Crystal & Space group & Case & observed & Functional & Remark & V/N [A^3/atom] \\
\hline
Cs$_2$AgYCl$_6$ & No. 225 & +1% biaxial strain in the (001) plane & - & DFT (LDA) & - & 28.4 \\
RuNiSi4 & R-3m & - & - & DFT-PBEsol & - & 13.9 \\
ordered Ge$_{0.5}$SiSn$_{0.5}$C & No. 44 & - & - & DFT-r2SCAN & - & 14.8 \\
D022 tantalum trialuminide & No. 139 & - & volume 15.75 Å³/atom (293 K, diffraction) & EAM (force field) & - & 16.8 \\
ordered In$_{0.5}$Al$_{0.25}$Ga$_{0.25}$N & No. 156 & - & - & GFN1-xTB (tight binding) & - & 14.9 \\
CoZn$_5$O$_6$ & No. 156 & - & - & rigid-ion Morse (force field) & - & 11.7 \\
InAlTe2 & R-3m & - & - & PET-MAD-S 1.6 (machine-learned potential) & - & 28.6 \\
ordered Ba$_{0.5}$Sr$_{0.5}$O & No. 166 & - & - & DFT-PBEsol & - & 18.9 \\
SrAl$_2$HfO$_6$ & No. 155 & - & - & DFT (LDA) & - & 9.9 \\
BaMgF$_2$Br$_2$ & No. 8 & - & - & DFT-PBE & - & 24.2 \\
CdZnO2 & P3m1 & - & - & PBE+D4 & - & 14.3 \\
HfMoN$_2$ & No. 123 & - & - & DFT (LDA) & - & 10.4 \\
BaNiTl$_4$ & No. 51 & - & - & DFT-PBE & - & 28.2 \\
BaPbTi$_2$O$_6$ & No. 25 & -1.5% biaxial strain in the (100) plane & - & MACE-MPA-0 (machine-learned potential) & - & 13.8 \\
AlB5As6 & Amm2 & - & - & GFN1-xTB (tight binding) & doubtful: it relaxed to a cell whose proportions differ from the given one's by over 8% & 17.4 \\
TiVSiGe & No. 25 & - & - & BLYP & - & 15.6 \\